compound	space group	theory	cell volume per atom [Å^3/atom]	experiment
orthorhombic CMo2	-	optB88-vdW	12.6	-
antifluorite Li2Te	Fm-3m	LAK	24.1	volume = 22.93 Å³/atom (diffraction)
α-Gd	-	r²SCAN+rVV10	33.2	volume = 33.05 Å³/atom (106 K, diffraction)
GdRh2Si2	I4/mmm	PBE0	16.3	-
Ba2BiFeS5	Pnma	AM05	25.9	volume = 26.52 Å³/atom (293 K, diffraction)
olivine Co2O4Si	-	LDA	9.6	volume = 10.57 Å³/atom (diffraction)
hexagonal B2Re	-	revPBE	9.2	volume = 9.08 Å³/atom (diffraction)
γ′-Ni3Al	Pm-3m	PET-OMat (a learned potential that was trained on PBE), at its own relaxed structure and not DFT's	11.2	-
delta-NbNi3	-	optB88-vdW	12.3	volume = 12.44 Å³/atom (diffraction)
Cl2Cu3H6MgO6	P-3m1	revPBE	11.8	volume = 10.88 Å³/atom (293 K, diffraction)
matlockite-type BrFPb	-	LDA	20.7	volume = 22.10 Å³/atom (diffraction)
CaFeSi2O6	C2/c	HSE06	11.4	volume = 11.27 Å³/atom (diffraction)